Computed values

| Crystal | Space group | experimental value | Functional | Remark | Calculated bandgap energy [eV] |
|---|---|---|---|---|---|
| FeZn5 | Cm | - | r2SCAN meta-GGA | - | 0.00 |
| CdSb | Pbca | band gap = 0.5 eV | HSE06 hybrid DFT | - | 0.53 |
| monoclinic Ge2VO6 | C2/c, monoclinic | - | r2SCAN+U | - | 1.14 |
| CrNbVO6 | P42nm | - | HSE06 hybrid DFT | - | 2.21 |
| monoclinic LaKCs2Br6 | P21/c, monoclinic | - | HSE06 hybrid DFT | - | 5.82 |
| cubic GaNi2O4 | Fd-3m, cubic | - | HSE06 hybrid DFT | - | 0.00 |
| monoclinic NpCdPb2O6 | P21/c, monoclinic | - | HSE06 hybrid DFT | - | 3.31 |
| orthorhombic V2NbB | Cmcm, orthorhombic | - | r2SCAN meta-GGA | - | 0.00 |
| hexagonal AlGa3Sc5 | P63/mcm, hexagonal | - | r2SCAN meta-GGA | - | 0.00 |
| triclinic TiZnO3 | P-1, triclinic | TiZnO3 (R-3): band gap = 3.1 eV | HSE06 hybrid DFT | - | 4.99 |
| Eu2YbAsCl3 | P4/mmm | - | r2SCAN+rVV10 | - | 0.00 |
| Cs4AuBr2Cl | P2/m | - | HSE06 hybrid DFT | - | 3.95 |
| tetragonal Ti3Ge | I-4, tetragonal | - | r2SCAN meta-GGA | - | 0.00 |
| monoclinic Au2NiLa6 | P21/c, monoclinic | - | r2SCAN meta-GGA | - | 0.00 |
| orthorhombic AgLa2RbS4 | Cmcm, orthorhombic | - | HSE06 hybrid DFT | - | 2.38 |
| trigonal PuCaKCl6 | P-31c, trigonal | - | r2SCAN+rVV10 | - | 1.12 |
| tetragonal ordered PrOBr0.5Cl0.5 | P4mm, tetragonal | - | HSE06 hybrid DFT | 4f levels left out | 5.81 |
| Tc2SbO6 | C2/c | - | HSE06 hybrid DFT | - | 0.58 |
| monoclinic V2O5 | Cc, monoclinic | V2O5 (orthorhombic layered (Pmmn)): optical gap = 2.3 eV (single crystal, 300 K, transmission EELS) | HSE06 hybrid DFT | - | 2.98 |
| tetragonal Rh4SrSb2 | P42/mnm, tetragonal | - | r2SCAN meta-GGA | - | 0.00 |
| orthorhombic C9H9ClO | Fdd2, orthorhombic | - | r2SCAN+rVV10 | - | 3.14 |
| orthorhombic PtMgSr2 | Cmcm, orthorhombic | - | r2SCAN meta-GGA | - | 0.00 |
| LiAgPuCl6 | P-31c | - | r2SCAN+rVV10 | - | 0.80 |
| AgAsO4 | C2/c | - | HSE06 hybrid DFT | - | 2.79 |